DFT results

| Formula | Symmetry | System | expt. | Theory | Remark | Result |
|---|---|---|---|---|---|---|
| α-VIr | Cmmm | - | a = 5.791, b = 6.756, c = 2.796 Å (diffraction, on the paper's own axes) | r²SCAN | - | length of lattice vector a 5.743 Å; b-axis lattice constant 6.728 Å; lattice constant c 2.810 Å; density 14.87 g cm⁻³; mean NN distance 2.484 Å; average distance from Ir to its 13 nearest neighbors 2.731 Å |
| wurtzite GaAs | - | - | GaAs (zincblende, F-43m): band gap 1.43 eV | LAK | - | calculated electronic band gap 1.41 eV |
| TaNbRu₂Co₂Al₂ | P-4m2 | 2/2 SL | - | optB88-vdW | - | total magnetic moment per atom 0.23 Bohr magnetons per atom |
| Nb₅V₅Pd₂ | Pmmm | 1/1 SL | - | r²SCAN | - | heat of formation -0.02 eV per atom |
| Mg₄Co₂Zn₃Cd₃ | R-3m | 2/2 SL | - | MACE-MPA-0 (machine-learned potential) | - | atomic volume 18.0 Å^3/atom |
| epsilon-TaN | P-62m | - | TaN (phase not stated): formation enthalpy -1.307 eV/atom (298 K) | RPA@r2SCAN | - | heat of formation -1.25 eV per atom |
| Co₂PtPdSi₂ | P-4m2 | - | - | LDA | doubtful: it includes the strain energy of another functional's geometry | heat of formation -0.50 eV per atom |
| YTaIr₂Sb₂ | Pmn2₁ | - | - | vdW-DF-C09 | doubtful: it includes the strain energy of another functional's geometry | heat of formation -0.65 eV per atom |
| BeGa2Te4 | I-4 | - | - | PBEsol | - | atomic volume 27.8 Å^3/atom |
| In | R-3m | - | - | PBEsol | - | density of states within about 0.4 eV of the Fermi energy 0.429 states/eV per atom |
| Sb2S2Te | - | sheet, two layers, turned 180°, S over S | - | rev-vdW-DF2 | - | calculated electronic band gap 0.95 eV |
| Zn2HfSnO6 | R3 | 1 + 1 superlattice | - | PBEsol | - | heat of formation -2.13 eV per atom |